First-principles data

1. Ga2NP (P3m1), on the lattice of Al2NP: PET-OMat-S (machine-learned potential) (remark: without LO-TO splitting) highest-frequency Γ mode without LO–TO splitting 570 cm-1
2. Al3AsSb2 (Imm2), biaxially strained by -3% in the (001) plane: DFT (PBE) (remark: without LO-TO splitting) highest-frequency Γ mode without LO–TO splitting 346 cm-1
3. cubic BaTiO3 (Pm-3m), -1.6% uniaxial strain along [110]: DFT (PBE) (remark: without LO-TO splitting) highest-frequency Γ mode without LO–TO splitting 467 cm-1; vs experimental value: unstrained BaTiO3 (P4mm): highest zone-centre phonon 515 cm⁻¹ (single crystal, Raman)
4. Ba3O2Te (I4/mmm): DFT (PBEsol) (remark: without LO-TO splitting) highest-frequency Γ mode without LO–TO splitting 331 cm-1
5. Li2TaNbO6 (R-3), -3.6% uniaxial deformation along [0001], cell otherwise fixed: DFT (PBEsol) (remark: without LO-TO splitting) highest-frequency Γ mode without LO–TO splitting 918 cm-1
6. In4Ga3BN8 (Pm): PET-OMat-S (machine-learned potential) (remark: without LO-TO splitting) highest-frequency Γ mode without LO–TO splitting 944 cm-1
7. ordered Hf0.5Ti0.5S2 (P2/m): r2SCAN+rVV10 (remark: without LO-TO splitting) highest-frequency Γ mode without LO–TO splitting 352 cm-1
8. elpasolite (dipotassium sodium hexafluoroaluminate): DFT (PBE) (remark: without LO-TO splitting) highest-frequency Γ mode without LO–TO splitting 550 cm-1; vs experimental value: highest zone-centre phonon 590 cm⁻¹ (infrared band)
9. RuNbO4 (I-4m2): DFT (PBEsol) (remark: without LO-TO splitting) highest-frequency Γ mode without LO–TO splitting 607 cm-1
10. K4PBr (R-3m): DFT (PBEsol) (remark: without LO-TO splitting) highest-frequency Γ mode without LO–TO splitting 217 cm-1
11. silver chromium diselenide (R3m): PET-OMat-S (machine-learned potential) (remark: without LO-TO splitting) highest-frequency Γ mode without LO–TO splitting 258 cm-1; vs experimental value: highest zone-centre phonon 263.7 cm⁻¹ (single crystal, in the basal plane, 14 K, infrared reflectivity)
12. ordered Ge0.25Si0.75C (P3m1), biaxially strained by +1.5% in the (0001) plane: DFT (PBEsol) (remark: without LO-TO splitting) highest-frequency Γ mode without LO–TO splitting 881 cm-1